Computed values

AgZnAsO4 (I-4, No. 82)
functional: RPA@r2SCAN
enthalpy of formation: -1.30 eV per atom

AuGaGeSe4 (I-4, No. 82)
functional: MACE-MPA-0 (machine-learned potential)
enthalpy of formation: -0.33 eV per atom

Pt7Ni (Fm-3m, No. 225), ferromagnetic configuration
functional: BEEF-vdW
remark: doubtful: it includes the strain energy of another functional's geometry
enthalpy of formation: 0.01 eV per atom

Ti2Cu3 (P4/nmm)
functional: MS-PBEl
remark: doubtful: it includes the strain energy of another functional's geometry
enthalpy of formation: -0.16 eV per atom
observed: formation enthalpy -46.8 kJ/mol (calorimetry)

Ag2Nb2SeS5 (Cm, No. 8)
functional: MS-B86bl
remark: doubtful: it includes the strain energy of another functional's geometry
enthalpy of formation: -0.55 eV per atom

Sr3Ag2Zn2As4 (P-3m1, No. 164)
functional: PET-OMAD-S (machine-learned potential)
enthalpy of formation: -0.71 eV per atom

Ba6SnO8 (Fm-3m)
functional: LDA
enthalpy of formation: -2.64 eV per atom

HfMoCN (P3m1, No. 156)
functional: HSE06
remark: doubtful: it includes the strain energy of another functional's geometry
enthalpy of formation: -0.44 eV per atom

ordered Mg0.5Zn0.5O (Pm, No. 6)
functional: r²SCAN
enthalpy of formation: -2.30 eV per atom

Ag2P2Se7 (C2/m)
functional: PBEsol
enthalpy of formation: 0.15 eV per atom

Ag3HfCl7 (Cm)
functional: PBEsol
enthalpy of formation: -1.06 eV per atom

Sc3NbCo4 (P4/mmm, No. 123)
functional: r²SCAN
enthalpy of formation: -0.30 eV per atom